Computed values

Q: What does RPBE give for W5Ni in Cmmm, #65 (at 7.5 GPa)?
A: The volume is 15 Å³/atom.

Q: What does DFT (PBE) give for Au5Cl4Br in I4/mmm (remark: doubtful: it relaxed to a cell whose proportions differ from the given one's by over 8%)?
A: The volume is 24 Å³/atom.

Q: What does DFT (PBE) give for YGaN2 in I41/amd, #141?
A: The volume is 13 Å³/atom.

Q: What does DFT (PBEsol) give for FeCu in R-3m, #166?
A: The volume is 11 Å³/atom.

Task: estimate the DFT (PBE) result for TiTaO4 in I-4m2, #119.
Answer: volume 13 Å³/atom

Task: estimate the PET-OMat-S (machine-learned potential) result for Ni7Ge2Si2 in P3m1 (at 8 GPa).
Answer: volume 12 Å³/atom

Task: estimate the DFT (r2SCAN) result for ZnB4Ge in Pmmm, #47.
Answer: volume 10 Å³/atom

Q: What does DFT (PBEsol) give for In3PAsSb in P3m1, #156?
A: The volume is 29 Å³/atom.

Task: estimate the DFT (LDA) result for In4Ga4P5As3 in Cm, #8 (Cm order with 58% unlike pairs).
Answer: volume 23 Å³/atom

Q: What does DFT (LDA) give for InAl2GaS6 in R3, #146 (+3.6% biaxial strain in the (11-20) plane)?
A: The volume is 19 Å³/atom.

In experiments on unstrained CdTe (F-43m), the volume is 34.01 Å³/atom (diffraction).
Task: estimate the bond-order (force field) result for zinc blende CdTe in F-43m, #216 (+0.5% uniaxial strain along [111]).
Answer: volume 34 Å³/atom

Task: estimate the PBE+D3(BJ) result for 4H-SnS2.
Answer: volume 23 Å³/atom

Task: estimate the DFT (r2SCAN) result for In3AlP3As in P3m1, #156.
Answer: volume 25 Å³/atom

In the lab, ScN (Fm-3m) shows a volume of 11.39 Å³/atom (diffraction).
Task: estimate the DFT (PBE) result for layered hexagonal ScN.
Answer: volume 14 Å³/atom

Q: What does PET-OMAD-S+D3(BJ) (machine-learned potential) give for MgZn3O4 in P3m1, #156 (+0.8% uniaxial strain along [1-100])?
A: The volume is 12 Å³/atom.

Task: estimate the PET-OMat-S (machine-learned potential) result for Sc3V3Tl2C2 in P-4m2, #115 (-1% biaxial strain in the (110) plane).
Answer: volume 16 Å³/atom